Calculated properties

(311)-oriented NdNi4Cd surface [F-43m], Cd-terminated, with 3 Ni beneath by r²SCAN → work function Φ 3.77 eV
(100)-oriented Ta2As surface [Pnnm], terminated by half a layer of As, with TaAs, Ta, Ta, Ta2As, Ta, Ta, Ta2As, Ta, Ta, TaAs and 2 As beneath by r²SCAN → work function Φ 4.33 eV
HfPdGa [P-62c], (10-10) surface, ending in half a plane of Ga over 2 Pd by r²SCAN → work function Φ 4.52 eV
(001)-oriented NiPt2 surface [I4/mmm], Pt-terminated, with Ni beneath by r²SCAN → work function Φ 5.51 eV
(111)-oriented CoIrP surface [F-43m], Ir-terminated, with P beneath by r²SCAN → work function Φ 5.07 eV
IrAu4Zn5 [P4/mmm], (001) surface, ending in Zn over Ir by r²SCAN → work function Φ 3.48 eV
(0001)-oriented Sr5Bi3 surface [P63/mcm], terminated by half a layer of Sr, with Sr3Bi3 beneath by r2SCAN+rVV10 → work function Φ 2.02 eV
(111)-oriented Fe3Pt surface [Fm-3m], Fe-terminated, with Pt beneath by r²SCAN → work function Φ 4.02 eV
(10-11)-oriented HfAuGa surface [P-6m2], Ga-terminated, with Hf beneath by r²SCAN → work function Φ 4.27 eV
Zr2Co3Sn2 [R3m], (10-11) surface, ending in Zr over Co, Sn, Co, Zr and Co by r²SCAN → work function Φ 3.30 eV
(110)-oriented Heusler Ni2TiGa surface [Fm-3m], Ni2TiGa-terminated, with Ni2TiGa beneath by r²SCAN → work function Φ 4.35 eV
TmCuGe [P63/mmc], (10-10) surface, ending in CuGe over 2 Tm by r²SCAN → work function Φ 4.83 eV
Sc2Mg2PtAuZn2 [P-4m2], (001) surface, ending in ScMg over PtZn by r²SCAN → work function Φ 3.28 eV
Y4GaCBi [Cmcm], (010) surface, ending in Y over Y and Bi by r²SCAN → work function Φ 2.93 eV
(111)-oriented CeFe2Al10 surface [Cmcm], terminated by 2 Al, with 2 Al and CeAl beneath by r²SCAN → work function Φ 4.03 eV
LaAg3Al2 [P6/mmm], (10-10) surface, ending in half a plane of LaAg over Al by r²SCAN → work function Φ 3.00 eV
(001)-oriented Nb5Mn3 surface [P4/mmm], Nb-terminated, with Mn, Nb and Mn beneath by r²SCAN → work function Φ 4.28 eV
(10-11)-oriented kagome FeSn surface, terminated by 2 Fe, with Sn beneath by r²SCAN → work function Φ 3.92 eV; vs observed: FeSn (hexagonal kagome (alternating Fe3Sn and Sn2 layers), P6/mmm): work function = 4.1 eV (film, (0001) face, secondary electron cut-off photoemission)
(111)-oriented Hf3NbO surface [Pm-3m], Hf3Nb-terminated, with O beneath by r²SCAN → work function Φ 4.48 eV
(001)-oriented ordered BaIn0.5Ga1.5Al2 surface [P-4m2], terminated by half a layer of Ba, with Al beneath by r²SCAN → work function Φ 2.55 eV
(11-20)-oriented LaMgPd surface [P-62m], terminated by half a layer of Mg, with 2 La beneath by r²SCAN → work function Φ 2.63 eV
(001)-oriented MgVRhIr surface [P4mm], Ir-terminated, with V beneath by r²SCAN → work function Φ 4.92 eV
YCo2RhSi2 [Imma], (011) surface, ending in half a plane of Co over Y by r²SCAN → work function Φ 3.10 eV
(110)-oriented NdNi4Si surface [Cmmm], NdNi-terminated, with Ni beneath by r²SCAN → work function Φ 3.23 eV